DFT results

Within evGW0@r²SCAN, Na2Se5 (C2/m) (+0.75% shear strain between [001] and [010]) is found to have a theoretical smallest valence-to-conduction band gap at the same k-point of 1.848 eV and a median photon energy hν for optical transitions of 3.704 eV.
Rb2KI3Br6 (C2/m, #12) was studied in rSCAN, where its theoretical smallest valence-to-conduction band gap at the same k-point equals 2.173 eV.
KLaHfTiO6 (F-43m, #216) was studied in HSE, where its theoretical smallest valence-to-conduction band gap at the same k-point equals 3.924 eV.
MgZn2O3 (P3m1, #156) (+2.4% axial strain in the [11-20] direction) was studied in evGW0@r²SCAN, where its theoretical smallest valence-to-conduction band gap at the same k-point equals 3.410 eV. In the lab, MgZn2O3 (alloy, P63mc) shows a band gap of 3.99 eV (film, optical transmission).